First-principles data

We ran PBEsol on Ga2N (space group R-3m, rhombohedral) and found that its average volume per atom is 12 Å³ per atom.
When antiferrodistortive TiSrO3 (+1% axial strain in the [100] direction) is calculated with PBEsol0, the computed bandgap energy is 4.0 eV. When TiSrO3 (perovskite, I4/mcm) is measured, the band gap is 3.25 eV (single crystal, 8 K, time-gated photoluminescence).
When NbScMg2O6 (space group C2/m, monoclinic) is calculated with r²SCAN+D3(BJ) (remark: doubtful), the conduction-band effective mass is 0.94 m0.
When HfGe (space group Cmcm, orthorhombic) is calculated with MACE-MPA-0 (machine-learned potential), the average volume per atom is 18 Å³ per atom.